First-principles data

Calculations on HfTaSe₄ in No. 12 with r²SCAN+D3(BJ) yield an a of 6.272 Å, a cell parameter along the b axis of 3.620 Å, a lattice parameter c of 12.44 Å, a crystal density of 7.937 g cm⁻³, a mean nearest-neighbour distance of 2.627 Å and an average nearest-neighbor distance around Hf (CN = 6) of 2.640 Å.
Calculations on rock-salt InAs with r²SCAN yield an atomic volume of 22.9 Å³ per atom. In the lab, InAs (F-43m) shows a volume of 27.79 Å³/atom (diffraction).
With HSE06, we obtain for Li₂LaGaO₄ in No. 121 (in the unit cell of Li₂LaAlO₄) a computed bandgap of 6.16 eV.
With r²SCAN, we obtain for CoGe2 in Cmce (+3% biaxial strain in the (100) plane, other dimensions held) a mean nearest-neighbour distance of 2.496 Å, a smallest first-neighbour distance of cobalt of 2.487 Å and a maximum first-shell bond length around cobalt of 2.526 Å.
With PBEsol, we obtain for wurtzite BP in P63mc (+2.25% biaxial strain in the (11-20) plane) (remark: without LO-TO splitting) a highest Γ-point phonon frequency of 792 1/cm. Experimentally, unstrained BP (zinc blende, F-43m) has a highest zone-centre phonon of 794 cm⁻¹ (300 K, Raman scattering).
Calculations on In₄NP₂As in No. 6 with r²SCAN yield a crystal density of 5.404 g cm⁻³, a mean nearest-neighbour distance of 2.378 Å, an a of 6.612 Å, a cell parameter along the b axis of 4.028 Å, a lattice parameter c of 7.039 Å and a β (conventional cell) of 90.38 °.
Calculations on SiHF₃ in No. 36 (under 4.5 GPa) with SevenNet-0+D3(BJ) (machine-learned potential) yield an atomic volume of 10.3 Å³ per atom.
Calculations on NaLuS₂ in No. 166 (biaxially strained by +3% in the (0001) plane, cell otherwise fixed) with PBEsol yield a computed bandgap of 2.35 eV.